DFT results

As measured, unstrained Cu2GeSe3 (Cc) has a volume of 21.48 Å³/atom (293 K, diffraction).
Task: estimate the DFT (r2SCAN) result for orthorhombic copper germanium selenide in Imm2, No. 44 (-1.5% biaxial strain in the (001) plane).
Answer: mean atomic volume 21 Å³ per atom

In experiments on unstrained Na2SiO3 (Cmc21), the volume is 12.58 Å³/atom (diffraction).
Q: What does PBEsol+D3 give for Na2SiO3 in Cmc21 (-2.4% biaxial strain in the (010) plane)?
A: The mean atomic volume is 12 Å³ per atom.

Task: estimate the DFT-PBE result for PbSi2Ge3 in C222 (-3% biaxial strain in the (010) plane).
Answer: mean atomic volume 24 Å³ per atom

Q: What does PET-OMat-S (machine-learned potential) give for monoclinic IrNi3Ge2Si2 in Pm, No. 6 (+3% biaxial strain in the (001) plane)?
A: The mean atomic volume is 14 Å³ per atom.

When BN (F-43m) is measured, the volume is 5.91 Å³/atom (diffraction).
Task: estimate the CHGNet 0.3.0 (machine-learned potential) result for BN in F-43m.
Answer: mean atomic volume 6 Å³ per atom

Q: What does DFT-PBEsol give for trigonal Ge3SeTe2 in P-3m1, No. 164?
A: The mean atomic volume is 24 Å³ per atom.

Q: What does DFT-PBE give for double perovskite La2CrFeO6 in R-3, No. 148 (-3% uniaxial strain along [0001]) (remark: not the ground state)?
A: The mean atomic volume is 12 Å³ per atom.

Q: What does DFT (LDA) give for monoclinic Si2GeC in Cm, No. 8 (+2% uniaxial strain along [010])?
A: The mean atomic volume is 15 Å³ per atom.

As measured, SnSe2 (P-3m1) at ambient pressure has a volume of 25.73 Å³/atom (diffraction).
Q: What does PBE+D3(BJ) give for 1T-tin(IV) selenide (at 2 GPa)?
A: The mean atomic volume is 24 Å³ per atom.

In experiments on unstrained AgNO2 (Imm2), the volume is 14.10 Å³/atom (diffraction).
Task: estimate the r²SCAN+D3(BJ) result for orthorhombic AgNO2 (silver nitrite) in Imm2, No. 44 (+1.2% uniaxial strain along [100]).
Answer: mean atomic volume 13 Å³ per atom

Q: What does rigid-ion Morse (force field) give for BaSrZr2O6 in P4/mmm (P4/mmm order with 67% unlike pairs) (remark: doubtful: the cells may differ in a second way, such as a distortion that only some of them made, so their differences needn't come from the stated change)?
A: The mean atomic volume is 15 Å³ per atom.

Task: estimate the DFT-PBE result for tetragonal Ru2GeSi in P4/mmm, No. 123.
Answer: mean atomic volume 13 Å³ per atom

Task: estimate the r²SCAN+D3(BJ) result for monoclinic W4S3Se4Te in Cm, No. 8.
Answer: mean atomic volume 20 Å³ per atom

Task: estimate the PET-OMat-S (machine-learned potential) result for CSi5 in C2/m.
Answer: mean atomic volume 17 Å³ per atom

Task: estimate the optB88-vdW result for cubic KCdCl3 (potassium cadmium trichloride) in Pm-3m, No. 221.
Answer: mean atomic volume 29 Å³ per atom

Q: What does PET-OMAD-S+D3(BJ) (machine-learned potential) give for PbCdSSe in P-6m2 (at 6 GPa)?
A: The mean atomic volume is 26 Å³ per atom.